Simulation summary

## ordered Mg0.75Zn0.25O (No. 12), C2/m-type order, 42% pairs of dissimilar atoms
MACE-MPA-0 (machine-learned potential) results
volume: 9.8 Å³/atom

## NiRu (No. 123)
GGA-PBEsol results
volume: 11.9 Å³/atom

## Ge4TiV (No. 22), +1% uniaxial strain parallel to [010]
r²SCAN results
volume: 15.2 Å³/atom

## Ca2NbO6Sc (No. 123)
GGA-PBE results
volume: 13.1 Å³/atom

## scandium aluminate (No. 155), under 2 GPa pressure
rigid-ion Morse (force field) results
volume: 10.0 Å³/atom
experiment: ScAlO3 (Pnma) at ambient pressure: volume = 9.30 Å³/atom (283 K, diffraction)

## Pt2SnZn (No. 216), under 16 GPa pressure
GGA-PBEsol results
volume: 15.0 Å³/atom

## AlNi6Ti (No. 123)
EAM (force field) results
volume: 12.2 Å³/atom

## In3GaN4 (R3m)
CHGNet 0.3.0 (machine-learned potential) results
volume: 15.0 Å³/atom

## yttrium orthoaluminate (No. 155)
SevenNet-0 (machine-learned potential) results
volume: 11.7 Å³/atom
experiment: YAlO3 (P63/mmc): volume = 12.34 Å³/atom (diffraction)

## ZrTi7N4 (Amm2), -1% uniaxial strain along [001]
r²SCAN results
volume: 12.7 Å³/atom

## FeNi4Pd2Pt (No. 25), under biaxial strain of +0.5% in the (010) plane
GGA-PBEsol results
volume: 12.3 Å³/atom

## AgW3 (No. 10)
PET-OMAD-S (machine-learned potential) results
volume: 15.9 Å³/atom